Simulation summary

Crystal & Space group & Case & observed & Method & Remark & Result \\
\hline
YNbO4 & Cmc21 & - & - & PBEsol & - & electron effective mass 1.48 m_e \\
tetragonal PbCd$_{4}$Se$_{5}$ & I$\bar{4}$ & - & - & r²SCAN+SOC & - & formation enthalpy -0.66 eV atom⁻¹ \\
tetragonal RhPt$_{2}$Mg$_{3}$ & P4/mmm & - & - & rVV10 & - & formation enthalpy -0.76 eV atom⁻¹ \\
cubic Ba$_{2}$ZrFeO$_{6}$ & Fm$\bar{3}$m & - & - & MS-B86bl & - & mean density of states in a window of roughly ±0.2 eV centred on E$_{F}$ 0.431 states/eV per atom; spin polarisation near the Fermi level -100 %; largest local magnetic moment (spin contribution) 1.651 Bohr magnetons \\
SnGe9 & Imm2 & - & - & HSE06 & - & formation enthalpy 0.02 eV atom⁻¹ \\
rhombohedral In$_{2}$GaAl$_{2}$As$_{5}$ & R3m & - & - & PET-MAD-S 1.6 (machine-learned potential) & - & compression modulus 61 GPa \\
monoclinic ordered Ta$_{0.75}$Nb$_{0.25}$As & C2 & - & - & r2SCAN & - & atomic volume 17.4 Å^3/atom \\
monoclinic LiTcCl$_{6}$ & C2/m & - & - & r²SCAN+rVV10 & - & formation enthalpy -1.09 eV atom⁻¹ \\
TlTeS & P1 & +2.25% biaxial strain in the (001) plane & - & PBEsol & doubtful & average electronic part of the relative permittivity 16.78; isotropically averaged refractive index n(λ → ∞) 4.097 \\
orthorhombic LaZn$_{2}$GaAl & Imm2 & - & - & PBEsol & - & atomic volume 19.1 Å^3/atom \\
Pd2In3 & P-3m1 & +2% uniaxial strain along [11-20], other dimensions held & - & r2SCAN & - & calculated band gap E$_{g}$ 0.00 eV \\
ZnSe & - & - & volume = 22.76 Å³/atom (diffraction) & r²SCAN+D3(BJ) & - & atomic volume 22.2 Å^3/atom \\
tetragonal Au$_{4}$Al & I4/m & - & - & LDA (VWN) & - & mean density of states in a window of roughly ±0.4 eV centred on E$_{F}$ 0.285 states/eV per atom \\
rhombohedral V$_{3}$MoO$_{6}$ & R3 & - & - & r2SCAN & doubtful & total magnetic moment per atom 0.30 μB per atom \\
monoclinic CoPt$_{2}$ & C2/m & - & - & PBEsol & - & total magnetic moment per atom 0.86 μB per atom \\
monoclinic ordered GaAs$_{0.5}$Sb$_{0.5}$ & Cm & +1.5% strain applied along the [100] axis & unstrained GaAs0.5Sb0.5 (alloy, F-43m): band gap = 0.81 eV & r2SCAN & - & calculated direct gap E$_{g}$,dir 0.292 eV \\
rhombohedral CdAlBiSe & R3m & - & - & PBEsol & without LO-TO splitting & highest optical phonon frequency at Γ 331 cm-1 \\
Sr2PtAl & R3m & +2% uniaxial strain along [11-20] & - & r2SCAN & - & mean density of states in a window of roughly ±0.2 eV centred on E$_{F}$ 0.773 states/eV per atom; mean Fermi speed 4.439 10⁵ m/s; σ (uniaxial, tension positive) 0.527 GPa \\
tetragonal SrSiAs$_{2}$ & I$\bar{4}$2d & - & - & PET-MAD-S 1.6+D3(BJ) (machine-learned potential) & - & polycrystalline shear modulus in the Voigt-Reuss-Hill approximation 21.28 GPa; Young's modulus E in the Hill approximation 56.26 GPa; elastic constant C$_{11}$ 124.1 GPa; elastic constant C$_{12}$ 50.01 GPa; elastic constant C$_{13}$ 33.62 GPa; elastic constant C$_{33}$ 49.64 GPa \\
Heusler TaCo$_{2}$Al & - & (001) in-plane biaxial strain of -2.25% & - & PBEsol & - & minimum optical phonon frequency ω$_{min}$ at the Γ point (imaginary modes negative) 198.2 cm-1 \\
rhombohedral CdHfO$_{3}$ & R$\bar{3}$ & (10$\bar{1}$0) in-plane biaxial strain of +1.6% & - & HSE06 & - & minimum optical phonon frequency ω$_{min}$ at the Γ point (imaginary modes negative) 95.94 cm-1 \\
cubic Ni$_{2}$CuAl & Fm$\bar{3}$m & - & - & RPA@r²SCAN & - & energy difference ΔE with respect to the P4/mmm phase 13.60 meV per atom \\
CdHgZn2Se4 & P3m1 & - & - & HSE06 & - & minimum optical phonon frequency ω$_{min}$ at the Γ point (imaginary modes negative) 24.46 cm-1 \\
cubic PtGe$_{2}$ & Fm$\bar{3}$m & using the PtSn$_{2}$ cell parameters & - & rMS-RPBEl & - & mean density of states in a window of roughly ±0.2 eV centred on E$_{F}$ 0.514 states/eV per atom; mean Fermi speed 7.279 10⁵ m/s \\
alpha-SnO & P4/nmm & -3% uniaxial strain along [110] & unstrained SnO (P4/nmm): band gap = 0.7 eV & optB88-vdW & - & calculated band gap E$_{g}$ 0.31 eV \\
BaAuSi & P63/mmc & - & - & LDA & - & mean density of states in a window of roughly ±0.2 eV centred on E$_{F}$ 0.733 states/eV per atom \\
orthorhombic HfPb$_{2}$GeO$_{8}$ & Immm & using the HfSn$_{2}$GeO$_{8}$ cell parameters & - & r2SCAN & - & average nearest-neighbor distance 1.940 Å; average Pb-site bond length (6 nearest neighbors) 2.103 Å \\
InGa3S2Se4 & Cm & - & - & r2SCAN & - & ε(0) 7.8 \\
tetragonal ScPdCuGe$_{2}$ & I$\bar{4}$m2 & - & - & HSE06 & - & mean density of states in a window of roughly ±0.2 eV centred on E$_{F}$ 0.277 states/eV per atom \\
Ta2HfVN4 & P4mm & - & - & PBEsol & - & minimum optical phonon frequency ω$_{min}$ at the Γ point (imaginary modes negative) 53.22 cm-1 \\
AlP & P42/mnm & - & AlP (F-43m): thermal conductivity = 0.9 W/(cm K) (300 K); AlP (sphalerite, F-43m): thermal conductivity = 92 W/(m K) (300 K); AlP (zincblende, F-43m): thermal conductivity = 90 W/(m K) (298 K) & PET-OMAD-S (machine-learned potential) & - & average lattice thermal conductivity at room temperature 36.43 W/m·K; in-plane (⊥ c) lattice thermal conductivity at room temperature 31.78 W/m·K; lattice contribution to the c-axis thermal conductivity at room temperature 45.72 W/m·K; mean phonon thermal conductivity κ$_{ph}$ at room temperature, excluding phonon-isotope scattering 36.43 W/m·K \\
orthorhombic Sr$_{3}$PbSe$_{4}$ & Pmmm & - & - & r²SCAN+rVV10 & doubtful: it includes the strain energy of another functional's geometry & formation enthalpy -1.96 eV atom⁻¹ \\